Calculated properties

Calculations on nickel titanate (R-3) (ordered R-3 structure with 62% unlike-atom pairs) with DFT (r2SCAN) (remark: not the ground state) yield a volume of 10 Å³/atom. Calculations on HgCdSTe (P3m1) (biaxial ε∥ = +1.5%, (11-20) plane) with PET-MAD-S 1.6 (machine-learned potential) yield a volume of 31 Å³/atom. With DFT (r2SCAN), we obtain for Ru4CoNi3 intermetallic (Imm2) (at a pressure of 20 GPa) a volume of 11 Å³/atom. Measurements on C16H10HgN4O2 (P-1) find a volume of 10.44 Å³/atom (85 K, diffraction). Calculations on C16H10HgN4O2 (P-1) with r2SCAN+D3(BJ) yield a volume of 10 Å³/atom. Calculations on ordered GaTe0.5Se0.5 (P-6m2) (ordered P-6m2 structure with 0% unlike-atom pairs) with r2SCAN+D3(BJ) yield a volume of 27 Å³/atom. Calculations on AgBGeS4 (I-4) with PET-MAD-S 1.6 (machine-learned potential) yield a volume of 20 Å³/atom. Calculations on Pb5SnS5Te (P3m1) (-1.5% biaxial strain in the (0001) plane) with rev-vdW-DF2 yield a volume of 28 Å³/atom. With r2SCAN+D3(BJ), we obtain for Rb6H4ClF (C2/m) a volume of 27 Å³/atom. Calculations on ordered Si0.5Ge0.25Sn0.25 (Pmm2) (biaxial ε∥ = +4.5%, (001) plane) with DFT-LDA yield a volume of 25 Å³/atom. Measurements on unstrained C14H12O8S4 (P-1) find a volume of 11.43 Å³/atom (100 K, diffraction). With rVV10, we obtain for C14H12O8S4 (P-1) (biaxial ε∥ = +2%, (001) plane) a volume of 11 Å³/atom. Calculations on carbon tetraiodide (I-42m) (+0.8% uniaxial strain parallel to [110]) with DFT-LDA yield a volume of 33 Å³/atom. Experiment gives Bi3Se4 (R-3m) at ambient pressure a volume of 29.67 Å³/atom (diffraction). Calculations on bismuth selenide (Bi3Se4) (R-3m) (at a pressure of 2 GPa) with rev-vdW-DF2 yield a volume of 28 Å³/atom.